Q: What does PBE+D3 give for monoclinic LaBO₃ (+2% uniaxial strain along [001], other dimensions held) (remark: doubtful)?
A: The CBM effective mass is 2.93 m_0.

Q: What does DFT-PBE give for Sc₄InN₅ in Immm (+0.8% biaxial strain in the (010) plane)?
A: The CBM effective mass is 0.32 m_0.

Task: estimate the DFT-PBEsol result for SrFe₂P₄O₁₄ in P1̄ (+3% biaxial strain in the (001) plane, other dimensions held) (remark: not the ground state; doubtful).
Answer: CBM effective mass 6.11 m_0

Task: estimate the WC result for cubic Rb₂KFeF₆ (remark: doubtful).
Answer: CBM effective mass 8.89 m_0

Task: estimate the DFT (LDA) result for α-Ga₂O₃ (-0.75% uniaxial strain along [1-100]).
Answer: CBM effective mass 0.24 m_0
When Ga2O3 (alpha (corundum, rhombohedral), R-3c) is measured, the electron mass is 0.297 m_e (film, in the basal plane, infrared ellipsometry).

Task: estimate the DFT-PBE result for VOF3 in Pnc2 (-1.5% biaxial strain in the (100) plane) (remark: doubtful).
Answer: CBM effective mass 5.19 m_0

Task: estimate the DFT-PBE result for Cd₃ZnTe₂Se₂ in Cmm2 (+1% biaxial strain in the (010) plane, other dimensions held).
Answer: CBM effective mass 0.05 m_0

Q: What does PBE+D3(BJ) give for Sb₂Se₃ in Pnma (-1.5% uniaxial strain along [001], other dimensions held) (remark: doubtful: the k-points may have missed a band edge, or a crossing of bands)?
A: The CBM effective mass is 0.16 m_0.
When unstrained Sb2Se3 (Pnma) is measured, the electron mass is 2.2 m_e.

Task: estimate the r²SCAN+rVV10 result for 2H-MoTe₂ (at 1.5 GPa).
Answer: CBM effective mass 0.47 m_0

Q: What does DFT-PBEsol give for Sc₂YGaSiO₈ in Cm?
A: The CBM effective mass is 0.63 m_0.

Task: estimate the r²SCAN+D3(BJ) result for RuO₄ in C2/c (-1.5% biaxial strain in the (100) plane).
Answer: CBM effective mass 2.31 m_0

Task: estimate the optB88-vdW result for HfPtS₄ in P2/m (+3% uniaxial strain along [100]).
Answer: CBM effective mass 0.44 m_0

Task: estimate the DFT (LDA) result for YGa₂AlN₄ in P4̄2m.
Answer: CBM effective mass 0.21 m_0

Task: estimate the DFT-PBEsol result for SnGe2SiO8 in Cmm2.
Answer: CBM effective mass 0.25 m_0

Task: estimate the PBE+D3 result for Al₃As₂Sb in P3m1.
Answer: CBM effective mass 0.10 m_0

Q: What does DFT-PBEsol give for Mn₂SSe in C2/m (-0.8% uniaxial strain along [001]) (remark: doubtful: the gap is so narrow that the bands may be inverted)?
A: The CBM effective mass is 0.77 m_0.

Task: estimate the DFT-PBEsol result for HfTiO4 in Pmn21 (-1.5% uniaxial strain along [010]).
Answer: CBM effective mass 1.02 m_0

Task: estimate the PBE+D4 result for InAl₃PAs₃ in Pm (-0.8% uniaxial strain along [001]).
Answer: CBM effective mass 0.28 m_0

Q: What does DFT-PBEsol give for BaTi₂O₅ in C2?
A: The CBM effective mass is 1.00 m_0.

Task: estimate the RPBE result for Y₂O₃ in R3̄c (+1.5% biaxial strain in the (0001) plane).
Answer: CBM effective mass 0.53 m_0

Task: estimate the DFT (LDA) result for Zn₂SnGeO₆ in R3.
Answer: CBM effective mass 0.21 m_0

Task: estimate the DFT-PBE result for GaAlWO₆ in P4̄2₁m.
Answer: CBM effective mass 0.74 m_0

Task: estimate the DFT (r2SCAN) result for Ag₅PS₄Cl₂ in Amm2 (+3% uniaxial strain along [001]).
Answer: CBM effective mass 0.26 m_0

Task: estimate the DFT-PBEsol result for NaTcO4 in I41/a (at 3 GPa).
Answer: CBM effective mass 2.51 m_0

Q: What does DFT-PBEsol give for Li3TaNb2O9 in Cm?
A: The CBM effective mass is 0.78 m_0.

Task: estimate the LAK result for K2AuInCl6 in Fm-3m.
Answer: CBM effective mass 0.25 m_0

Q: What does DFT-PBE give for Sn2SbNbO6 in Amm2?
A: The CBM effective mass is 0.39 m_0.

Task: estimate the DFT (r2SCAN) result for Sc₂InN₃ in P3̄m1 (-1% uniaxial strain along [0001]).
Answer: CBM effective mass 0.55 m_0

Task: estimate the WC result for MgS in P6₃mc.
Answer: CBM effective mass 0.25 m_0

Q: What does mBJ give for MgTiO3 in R3m?
A: The CBM effective mass is 1.36 m_0.

Task: estimate the DFT-PBE result for Ba3SrNb2O9 in P63/mmc (at 4 GPa) (remark: doubtful).
Answer: CBM effective mass 1.45 m_0

Q: What does GLLB-SC give for BaPbSn2O6 in P4/mmm?
A: The CBM effective mass is 0.29 m_0.